First-principles data

When CeVO4 (C2/m, #12) is calculated with hybrid DFT (HSE06), the calculated band gap is 0.96 eV. Experiment gives CeVO4 (I41/amd) a band gap of 1.8 eV (powder, diffuse reflectance).

When Ca2Mg3CdNiS7 (Pc) is calculated with hybrid DFT (HSE06), the calculated band gap is 2.00 eV.